Simulation summary

| Compound | Symmetry | System | expt. | Functional | Remark | Result |
|---|---|---|---|---|---|---|
| HfTi₂TaSi₈ | #6 | - | - | DFT (r2SCAN) | - | density of states within about 0.4 eV of the Fermi level 0.346 states/eV per atom |
| Ba₃HfTi₂O₉ | #38 | uniaxial strain ∥ [001]: +1.2% | - | DFT (r2SCAN) | - | longest distance from Ti to its first shell of neighbours 1.976 Å; mean transverse strain -0.198 % |
| 2H-WSe₂ | - | uniaxial strain ∥ [11̄00]: +2% | unstrained WSe2 (P63/mmc): volume 20.26 Å³/atom (diffraction) | GFN1-xTB (tight binding) | - | volume 19 Å³/atom |
| HfSn₂O₆ | #164 | - | - | DFT (PBEsol) | - | density 8.700 g/cm³; mean distance to the nearest neighbour 2.175 Å; lattice constant a 3.527 Å; lattice constant c 9.069 Å; mean distance from the Sn site to its 8 nearest neighbours 2.202 Å |
| TiMoRu₂ | #123 | - | - | DFT (PBE) | - | formation energy -0.3 eV/atom |
| 1:2 ordered perovskite Ba₃MgNb₂O₉ | - | uniaxial strain ∥ [0001]: -1.2% | - | DFT (r2SCAN) | - | energy relative to the unstrained cell 1.723 meV/atom; uniaxial stress, positive in tension -3.077 GPa |
| KBe₂BO₃F₂ | #155 | uniaxial strain ∥ [112̄0]: -0.8% | unstrained KBe2BO3F2 (R32): optical gap 8.45 eV (UV absorption edge) | HSE06@PBE | - | calculated band gap 8.0 eV |
| ZrWMo₂N₄ | #10 | biaxially strained by -1% in the (010) plane | - | DFT (PBE) | - | volume 11 Å³/atom |
| Cd₃GaC | #221 | - | - | PET-OMat-S (machine-learned potential) | - | bulk modulus 54 GPa |
| spinel Sc₂MnSe₄ | - | uniaxial strain ∥ [001]: -4.5% | - | SevenNet-l3i5 (machine-learned potential) | - | energy relative to the unstrained cell 5.221 meV/atom; uniaxial stress, positive in tension -1.331 GPa |
| GeOHCl | #25 | - | - | SevenNet-0 (machine-learned potential) | - | formation energy -0.8 eV/atom |
| Cd₂SnSe₃ | #164 | - | - | DFT (PBE) | - | density 6.441 g/cm³; mean distance to the nearest neighbour 2.904 Å; lattice constant a 4.142 Å; lattice constant c 10.07 Å; mean distance from the Cd site to its 6 nearest neighbours 2.885 Å |
| HfSnS4 | Pmma | - | - | PET-OMAD-S (machine-learned potential) | - | volume 25 Å³/atom |
| CdCuAl₄O₈ | #216 | biaxially strained by +1% in the (001) plane | - | SevenNet-0 (machine-learned potential) | - | volume 10 Å³/atom |
| FePtB | #8 | - | - | DFT (PBE) | - | net magnetic moment 0.8 μB/atom |
| W₂MoO₉ | #123 | - | - | PET-OMAD-S (machine-learned potential) | without LO-TO splitting | highest zone-center phonon frequency 938 cm-1 |
| MnI₂ | #12 | uniaxial strain ∥ [010]: +2.4% | - | DFT (LDA) | doubtful | hole mass (harmonic mean over directions) 0.674 m_e |
| HfAlC₂ | #166 | biaxially strained by +2% in the (0001) plane | - | DFT (PBE) | - | strain normal to the (0001) plane -1.466 % |
| Na₃Cl₂Br | #187 | - | - | DFT (PBEsol) | - | elastic constant C13 11.73 GPa; elastic constant C33 55.42 GPa; elastic constant C44 7.42 GPa |
| LaAl₂ | #65 | - | - | DFT (PBE) | - | density of states within about 0.2 eV of the Fermi level 0.638 states/eV per atom |
| Li₂ZnO₂ | #14 | - | - | vdW-DF-cx | - | formation energy -1.7 eV/atom |
| Sr₂ZrTiO₆ | #99 | - | - | MACE-MPA-0+D3(BJ) (machine-learned potential) | - | energy relative to the P4/mmm structure -4.39 meV/atom |
| BiSb3Se3Te3 | R3m | +0.8% uniaxial strain along [100] | - | PET-MAD-S 1.6+D3(BJ) (machine-learned potential) | - | energy relative to the unstrained cell 0.299 meV/atom; uniaxial stress, positive in tension 0.386 GPa |
| B20 RuGe | - | - | - | PET-MAD-S 1.6 (machine-learned potential) | - | longitudinal speed of sound in a polycrystal 4.898 km/s; transverse speed of sound in a polycrystal 2.580 km/s; elastic Debye temperature 352.7 K |